DFT results

| formula | symmetry | system | method | remark | result | experimental value |
|---|---|---|---|---|---|---|
| ordered Rb₀.₅K₀.₅NaSe₀.₅S₀.₅ | Imm2, #44 | - | GGA-PBEsol | - | formation energy from the elements -1.08 eV atom⁻¹ | - |
| Hf2SnSSe5 | Cm | - | rVV10 | - | atomic volume 25.9 Å^3/atom | - |
| Ni₄TaHfSi₄ | Cmmm, #65 | at a pressure of 15 GPa | r²SCAN | - | DOS within ~0.2 eV of EF 0.501 states/eV per atom | - |
| Co₂IrTi₃ | P4/mmm, #123 | - | GGA-PBEsol | - | bulk modulus K 199 GPa | - |
| ZnPdAs | F4̄3m, #216 | - | MACE-MPA-0 (machine-learned potential) | - | atomic volume 17.8 Å^3/atom | - |
| SrHOBr | P3m1 | - | r²SCAN | - | ε(0) 7.9 | - |
| ordered Mg₀.₅Hg₀.₅Te₀.₅Se₀.₅ | Cm, #8 | - | SevenNet-0 (machine-learned potential) | - | formation energy from the elements -0.62 eV atom⁻¹ | - |
| Li2Al | C2/m | - | r²SCAN | - | lowest optical-branch frequency at the BZ center (negative for an imaginary mode) 145.8 1/cm | - |
| AlZn₃Pd₄ | I4/mmm, #139 | - | HISS+SOC | - | calculated band gap Eg 0.00 eV | - |
| SnCuRh₂ | P4/mmm, #123 | - | HSE | without LO-TO splitting | highest-frequency Γ mode without LO–TO splitting 234 1/cm | - |
| B2 CuPd | Pm3̄m, #221 | - | OFR2 | - | DOS within ~0.2 eV of EF 0.990 states/eV per atom; ⟨vF⟩ 3.013 10⁵ m/s | - |
| Mg3CdO4 | Imm2 | - | r²SCAN | without LO-TO splitting | highest-frequency Γ mode without LO–TO splitting 611 1/cm | - |
| PNO | I212121 | -1% biaxial strain in the (010) plane | GGA-PBEsol | - | calculated Eg (direct) 5.533 eV | - |
| NiTiHfSi₃ | Amm2, #38 | - | r²SCAN | - | lowest optical-branch frequency at the BZ center (negative for an imaginary mode) 105.0 1/cm | - |
| NaLiTeO4 | I-4 | - | SCAN | - | calculated Eg (direct) 3.733 eV | - |
| trigonal BaSi2 | P-3m1 | at 0.5 GPa | HSE | - | DOS within ~0.2 eV of EF 0.187 states/eV per atom; ⟨vF⟩ 6.829 10⁵ m/s | - |
| Sr₄AsBiO | I4mm, #107 | - | SevenNet-l3i5 (machine-learned potential) | - | formation energy from the elements -1.55 eV atom⁻¹ | - |
| PbCdCuAgSe₄ | I4̄, #82 | - | r2SCAN+SOC | - | DOS within ~0.2 eV of EF 0.184 states/eV per atom | - |
| PdNiGeSi | Pmc21 | - | r²SCAN | - | lattice parameter a 3.444 Å; unit-cell edge length b 6.007 Å; lattice constant c 5.428 Å; mass per unit volume 7.860 g/cm³; nearest-neighbor distance averaged over all atoms 2.352 Å | - |
| CdB₂PbO₆ | R3̄, #148 | (101̄0)-plane biaxial strain: +2.4% | GGA-PBEsol | - | total energy per atom referenced to zero strain 7.265 meV/atom; average in-plane stress (tensile positive) 4.200 GPa | - |
| α-PbO2 | Pbcn | - | PET-MAD-S 1.6 (machine-learned potential) | - | atomic volume 13.8 Å^3/atom | volume = 13.49 Å³/atom (diffraction) |
| MgPb₃S₂Se₂ | R3̄m, #166 | at the lattice parameters of Pb₃CdS₂Se₂ | HSE | - | nearest-neighbor distance averaged over all atoms 2.939 Å; average distance from the Mg site to its 6 nearest neighbors 2.772 Å | - |
| W2Ru3Pt3 | P-6m2 | - | LDA | - | formation energy from the elements -0.20 eV atom⁻¹ | - |
| PtGe₂ (platinum digermanide) | Pnnm, #58 | - | LDA | - | formation energy from the elements -0.39 eV atom⁻¹ | - |
| marcasite iron ditelluride | Pnnm, #58 | - | PBEsol+DMFT | - | calculated band gap Eg 0.00 eV | band gap = 0.92 eV (marcasite, polycrystal, thermal gap, from data above 600 K) |
| SrSnO₃ (strontium stannate) | Cmcm, #63 | +1.6% strain along [100], no Poisson relaxation | r²SCAN | - | total energy per atom referenced to zero strain 3.397 meV/atom; uniaxial stress (tension positive) 5.060 GPa | - |
| Ti4IrAu | P4/mmm | - | LDA | - | atomic volume 15.3 Å^3/atom | - |
| Sc₂SbSe | R3̄m, #166 | - | GGA-PBEsol | - | lowest optical-branch frequency at the BZ center (negative for an imaginary mode) 143.7 1/cm; phonon-induced electrical resistivity parallel to the basal plane at 300 K 29.97 μΩ cm; phonon-limited resistivity along the c axis at 300 K 38.80 μΩ cm; electron-phonon mass enhancement parameter λ 0.395; electronic mean free path at T = 300 K 5.233 nm | - |
| alpha-AgGaO2 | R-3m | -3% uniaxial strain along [0001], other dimensions held | LDA | - | calculated Eg (direct) 2.427 eV | unstrained AgGaO2 (β, cristobalite structure, Pna21): band gap = 2.18 eV |
| MgLiSb | P6₃mc, #186 | - | PBEsol+D3 | - | electron effective mass m* 0.26 m₀ | - |
| ordered CuIn₀.₂Al₀.₈ | P4/mmm, #123 | - | MACE-MPA-0 (machine-learned potential) | doubtful: it relaxed to a cell whose proportions differ from the given one's by over 8% | second-order elastic constant C11 89.17 GPa; second-order elastic constant C12 100.2 GPa; second-order elastic constant C13 92.37 GPa; second-order elastic constant C33 112.0 GPa; second-order elastic constant C44 21.69 GPa | - |
| ZnCu₃V₂ | P4/mmm, #123 | - | optB88-vdW | doubtful: it includes the strain energy of another functional's geometry | formation energy from the elements 0.07 eV atom⁻¹ | - |